Calculated properties

MgCd5S6 (Cm); DD-RSH-CAM; calculated E$_{g}$ 3.04 eV
K3AuO (Pm-3m); HSE06; calculated E$_{g}$ 1.46 eV
HfZrSnS$_{6}$ (R3, No. 146), on the lattice of HfTiSnS6; rVV10; calculated E$_{g}$ 0.37 eV
Ni$_{2}$AuGa (P4/mmm, No. 123), +2.4% biaxial strain in the (001) plane; WC; calculated E$_{g}$ 0.00 eV
Cd2HfO4 (C2/m), +0.75% biaxial strain in the (001) plane; MS-PBEl; calculated E$_{g}$ 1.85 eV
Ca$_{2}$CuAuGa (Cm, No. 8); HSE12s; calculated E$_{g}$ 0.00 eV
ZrVAs$_{2}$ (P6$_{3}$mc, No. 186), on the lattice of ZrTiAs2; PBEsol; calculated E$_{g}$ 0.00 eV
ordered AlP$_{0.5}$Sb$_{0.5}$ (P-4m2, No. 115), +1% biaxial strain in the (110) plane; r2SCAN; calculated E$_{g}$ 0.87 eV
HfS (P6$_{3}$mc, No. 186); HSE06 (remark: doubtful); calculated E$_{g}$ 0.29 eV
CaZrGa (P4/nmm, No. 129); HSE06; calculated E$_{g}$ 0.00 eV
Cu3SbSe4 (I-42m); HSE06; calculated E$_{g}$ 0.00 eV [experiment: band gap = 0.31 eV]
B2 PdCu (Pm-3m), -1.5% biaxial strain in the (111) plane, other dimensions held; TM; calculated E$_{g}$ 0.00 eV [experiment: unstrained PdCu (Pm-3m): band gap = 0 eV (metallic, no gap)]
Ca2SnGeS4 (P2/m), on the lattice of Ca2SnGeSe4; evGW0@r2SCAN; calculated E$_{g}$ 2.14 eV
V$_{3}$Se$_{2}$ (I4/mmm, No. 139), on the lattice of Nb3Se2; LDA; calculated E$_{g}$ 0.00 eV
ordered ZnS$_{0.8}$Te$_{0.2}$ (I-4, No. 82); DSH; calculated E$_{g}$ 3.44 eV
wurtzite ZnSe, +2% uniaxial strain along [1-100]; HSE06; calculated E$_{g}$ 2.39 eV [experiment: unstrained ZnSe (wurtzite, P63mc): band gap = 2.8 eV]
Ta3In (P4/mmm); HISS+SOC; calculated E$_{g}$ 0.00 eV
barium manganese hydride (Ba₂MnH₇) (Cm), with the lattice vectors of Ba₂ReH₇; PBEsol+DMFT; calculated E$_{g}$ 0.65 eV
Sn3Si6C (Imm2), at 1 GPa; HSE06; calculated E$_{g}$ 0.00 eV
K$_{2}$TeSOF$_{4}$ (Cm, No. 8), on the lattice of Rb2TeSOF4; PBEsol; calculated E$_{g}$ 1.91 eV
La$_{4}$PAsBiSb (P2/m, No. 10); SOGGA; calculated E$_{g}$ 0.00 eV
Ba3Ta2O8 (R-3m); HLE17; calculated E$_{g}$ 5.61 eV
CsLi$_{2}$F$_{3}$ (I4/mmm, No. 139); DD-RSH-CAM+SOC; calculated E$_{g}$ 12.72 eV
Y$_{2}$Ir$_{2}$In (Immm, No. 71), +3% biaxial strain in the (100) plane, other dimensions held; r2SCAN; calculated E$_{g}$ 0.00 eV
Al2PtPd (P4/mmm); HSEsol; calculated E$_{g}$ 0.00 eV
BaYCuSe3 (Cmcm), -1% biaxial strain in the (001) plane; HSE06; calculated E$_{g}$ 1.76 eV
Al$_{2}$CTe (I-42d, No. 122); ωB97X; calculated E$_{g}$ 5.74 eV
ZnGa2O4 (Imma); PBEsol; calculated E$_{g}$ 1.35 eV
Ga$_{3}$Al$_{5}$As$_{4}$Sb$_{4}$ (R3m, No. 160); r2SCAN; calculated E$_{g}$ 0.17 eV
InBr (Cmcm, No. 63); LDA; calculated E$_{g}$ 0.56 eV [experiment: band gap = 2.13 eV (an indirect exciton gap, at 2 K, by wavelength-modulated absorption, on a single crystal)]
RbTlGeCl5Br (Imm2); rSCAN; calculated E$_{g}$ 1.89 eV
CaOBr (C2/m, No. 12); HSE06+D3; calculated E$_{g}$ 4.83 eV